crystal; space group; case; experiment; theory; remark; result
Sn3HfSSe7; #156; -; -; r²SCAN+D3(BJ)-ATM+SOC; -; calculated band gap 0.60 eV
CH4N2Se; P-421m; +1% biaxial strain in the (001) plane; -; LDA; doubtful; harmonic average of the effective mass of holes over crystal directions 2.212 m_0
AgLuBaS3; #63; -0.5% (001) biaxial strain; -; r2SCAN; -; volume 23.6 Å3/atom
ThNa2Sb2; #164; +2.25% shear deformation between [1-100] and [11-20]; -; HSE06; -; "average nearest-neighbor distance ⟨d_NN⟩ 3.087 angstrom; d_min(Na–first shell) 3.058 angstrom; first-shell Na bond distance (max.) 3.387 angstrom"
CuZrSi; #194; -; -; HSE12s; -; density of states N(E) averaged over approximately E_F ± 0.2 eV 0.312 states/eV per atom
3C-silicon carbide; #216; -; formation enthalpy -62.7 kJ/mol (3C, 298 K); PBEsol; -; formation enthalpy -0.27 eV atom⁻¹
Pt5Rh; #65; -; -; HSE06; -; volume 14.9 Å3/atom
layered perovskite distrontium ruthenate; -; -; -; MS2; -; density of states N(E) averaged over approximately E_F ± 0.2 eV 0.507 states/eV per atom
GaRhLi2; #216; -2.4% (001) biaxial strain; -; HSE12s; doubtful; E_strain 1.591 meV atom⁻¹
Nb2GaC MAX phase; P63/mmc; -1% uniaxial strain along [0001]; -; HISS+SOC; -; calculated band gap 0.00 eV
CrVO4-type indium vanadate; -; -; volume 13.53 Å³/atom (diffraction); r2SCAN; -; volume 13.6 Å3/atom
GeAsSe; #52; +2.25% (001) biaxial strain; -; PET-MAD-S 1.6+D3(BJ) (machine-learned potential); -; "E_strain 6.879 meV atom⁻¹; mean biaxial stress (tension positive) 1.859 GPa"